Computed values

Within DD-r2SCANH, a C-on-N substitution (site 2 of 8) in ordered In0.125Al0.875N (Pm) (1 of 16 replaced) (remark: doubtful: the k-mesh, or the interpolation on it, may be too coarse) is found to have a computed widest gap near the Fermi level of 2.640 eV and a computed gap between filled and empty levels of 0.000 eV.
Within CAM-B3LYP, a Sb-on-Zn substitution (next to 4 S) in Zn3S2Se (P31m) (5.56% Sb substitution) is found to have a computed widest gap near the Fermi level of 1.990 eV, a computed gap between filled and empty levels of 0.000 eV, a net spin moment of the cell of 1 μB and a largest spin moment on one atom of 0.500 μB.
Within PBEsol, an O-on-F substitution (2-fold site) in LiTl4F5 (I4/m) (1 of 15 replaced) (remark: doubtful: the moment doesn't fit the electron count, so bands are partly filled on this k-mesh) is found to have a computed widest gap near the Fermi level of 1.891 eV and a computed gap between filled and empty levels of 0.000 eV.
MgZn2S2Se (P3m1) was studied in r2SCAN, where its computed widest gap near the Fermi level equals 2.372 eV and its computed gap between filled and empty levels equals 2.372 eV.
Within HSE06, a Na-on-Ba substitution in BaP10 (Cmc21) (1 of 6 replaced) is found to have a computed widest gap near the Fermi level of 1.872 eV and a computed gap between filled and empty levels of 0.000 eV.
TiFeIrGa (F-43m) was studied in HISS, where its computed widest gap near the Fermi level equals 1.914 eV and its computed gap between filled and empty levels equals 1.914 eV.
CdZn3S3Se (P3m1) was studied in HSE06, where its computed widest gap near the Fermi level equals 2.491 eV and its computed gap between filled and empty levels equals 2.491 eV.
Within HSE06, a Br-on-O substitution (3-fold site) in hexagonal InGaO3 (1 of 18 replaced) is found to have a computed widest gap near the Fermi level of 2.252 eV and a computed gap between filled and empty levels of 0.000 eV. In the lab, undoped InGaO3 (β-Ga2O3 type, C2/m) shows a band gap of 3.3 eV (approximate).
A neutral I-site vacancy in HfTeHI (R3m) (28 atoms per supercell) was studied in HSE06+D3(BJ), where its computed widest gap near the Fermi level equals 0.790 eV, its computed gap between filled and empty levels equals 0.134 eV, its net spin moment of the cell equals 0.998 μB and its largest spin moment on one atom equals 0.118 μB.
Within HSEsol, Br substituting for Se in a sheet of NiSe2 (5.56% Br) is found to have a computed widest gap near the Fermi level of 0.271 eV, a computed gap between filled and empty levels of 0.271 eV, a net spin moment of the cell of 1 μB and a largest spin moment on one atom of 0.719 μB.
Within HSE06, an Ir-on-Ru substitution in Mg2RuH4 (Cmcm) (1 of 8 replaced) is found to have a computed widest gap near the Fermi level of 1.558 eV and a computed gap between filled and empty levels of 0.000 eV.
Y2C3N6 (R-3c) was studied in B3LYP, where its computed widest gap near the Fermi level equals 5.545 eV and its computed gap between filled and empty levels equals 5.545 eV.
Within HSE06, RuP3 (P-1) is found to have a computed widest gap near the Fermi level of 1.924 eV and a computed gap between filled and empty levels of 1.924 eV.
Within HSE06, an As-on-O substitution in Hf2N2O (I4/mmm) (1 of 5 replaced) is found to have a computed widest gap near the Fermi level of 1.008 eV, a computed gap between filled and empty levels of 0.787 eV, a net spin moment of the cell of 1 μB and a largest spin moment on one atom of 0.357 μB.
Within HSE06+SOC, a two-dimensional structure of SiBiTe3 is found to have a computed widest gap near the Fermi level of 1.307 eV and a computed gap between filled and empty levels of 1.307 eV.
ordered GaTe0.25S0.75 (P3m1) was studied in HSE06+D3(BJ), where its computed widest gap near the Fermi level equals 1.030 eV and its computed gap between filled and empty levels equals 1.030 eV.
A S-on-O substitution (site 2 of 2) in Ca3WO6 (R-3) (1 of 24 replaced) was studied in LDA, where its computed widest gap near the Fermi level equals 2.448 eV and its computed gap between filled and empty levels equals 2.448 eV. In the lab, undoped Ca3WO6 (P21/c) shows a band gap of 3.6 eV (powder, diffuse reflectance).
An As-on-Al substitution in MgAl2O4 (Cmcm) (1 of 20 replaced) was studied in LDA, where its computed widest gap near the Fermi level equals 3.682 eV and its computed gap between filled and empty levels equals 3.682 eV.
Within r2SCAN+D3(BJ)-ATM, a S-on-O substitution (3-fold site) in Mg3ZnSi2O8 (R-3m) (1 of 16 replaced) is found to have a computed widest gap near the Fermi level of 2.775 eV and a computed gap between filled and empty levels of 2.775 eV.
Within r2SCAN, an Au-on-Pd substitution in a sheet of PdGeS3 (1 of 4 replaced) (remark: doubtful) is found to have a computed widest gap near the Fermi level of 0.544 eV.
Within r2SCAN, Ta substituting for Ga in wurtzite GaAs (P63mc) (1 in 24) is found to have a computed widest gap near the Fermi level of 0.528 eV and a computed gap between filled and empty levels of 0.528 eV. In the lab, undoped GaAs (sphalerite, F-43m) shows a band gap of 1.43 eV (at Γ).
A B-on-Si substitution in petedunnite (CaZnSi2O6) (C2/c) (1 of 8 replaced) was studied in r2SCAN, where its computed widest gap near the Fermi level equals 4.227 eV and its computed gap between filled and empty levels equals 0.782 eV.
Within evGW@r2SCAN, Na2MnSiSe4 (P-4) is found to have a computed widest gap near the Fermi level of 3.821 eV and a computed gap between filled and empty levels of 3.821 eV.
Within HSE06, Hg substituting for Bi in GeBi2Te4 (R-3m) (7.14% Hg) is found to have a computed widest gap near the Fermi level of 1.134 eV and a computed gap between filled and empty levels of 0.000 eV. When undoped GeBi2Te4 (R-3m) is measured, the band gap is 0.2 eV.
Cd4ZnTe5 (I-4m2) was studied in PBEsol+D3(BJ), where its computed widest gap near the Fermi level equals 0.649 eV and its computed gap between filled and empty levels equals 0.649 eV. When Cd0.8Zn0.2Te (alloy, F-43m) is measured, the optical gap is 1.57 eV (300 K, transmission cut-on energy, optical transmission).
Within HSE06, a Ta-on-Mo substitution (site 3 of 3) in a sheet of ordered W0.4Mo0.6Se2 (11.1% Ta substitution) is found to have a computed widest gap near the Fermi level of 1.795 eV and a computed gap between filled and empty levels of 0.000 eV.
Within ωB97X, rhombohedral KNbO3 is found to have a computed widest gap near the Fermi level of 8.671 eV and a computed gap between filled and empty levels of 8.671 eV.
AlBAs2 (R3m) was studied in HSE12s+SOC, where its computed widest gap near the Fermi level equals 1.321 eV and its computed gap between filled and empty levels equals 1.321 eV.
Within PBEsol, Ta substituting for Cu in delafossite ScCuO2 (R-3m) (1 in 7) (remark: doubtful) is found to have a computed widest gap near the Fermi level of 0.579 eV. In experiments on undoped ScCuO2 (3-layer polytype, R-3m), the optical gap is 3.88 eV (powder, UV-vis absorption spectra).
A P-on-Ge substitution (next to 3 Si and 1 Sn) in SnSi5Ge6 (P2) (1 of 12 replaced) was studied in r2SCAN, where its computed widest gap near the Fermi level equals 0.398 eV and its computed gap between filled and empty levels equals 0.000 eV.
Al substituting for Ga (site 5 of 7) in Ga7P3As3Sb (R3m) (1 in 21) was studied in HSE06, where its computed widest gap near the Fermi level equals 0.618 eV and its computed gap between filled and empty levels equals 0.618 eV.
Within sX-LDA, Cs2BaSn2Te4 (C2/m) is found to have a computed widest gap near the Fermi level of 0.867 eV and a computed gap between filled and empty levels of 0.867 eV.